Within HSE, tetragonal CdZn4S4Se (I-4, No. 82) is found to have a theoretical band gap of 2.78 eV. As measured, bulk InYO3 (P63cm) has a band gap of 3.8 eV (powder, diffuse reflectance edge). orthorhombic InYO3(001) surface (Pnma, No. 62) (5.5 Å thick) was studied in DFT-LDA, where its theoretical band gap equals 1.99 eV. Within HSEsol+SOC, orthorhombic V5Ge(010) surface (Cmmm, No. 65) (18.4 Å thick) is found to have a theoretical band gap of 0.00 eV. Within r²SCAN+rVV10, tetragonal AgCaSr(100) surface (I4mm, No. 107) (9.5 Å thick) is found to have a theoretical band gap of 0.00 eV. Within GGA-PBEsol, Na2AgAsS4 (Pmn21) is found to have a theoretical band gap of 1.39 eV. cubic PtRhScMg(110) surface (F-43m, No. 216) (6.7 Å thick) was studied in HSE, where its theoretical band gap equals 0.00 eV. trigonal Ga4In2As3Sb3(10-10) surface (P31m, No. 157) (12.7 Å thick) was studied in HSE, where its theoretical band gap equals 1.19 eV. Within HSE, tetragonal Ca4K2RbCsSb4 (I4mm, No. 107) is found to have a theoretical band gap of 2.08 eV.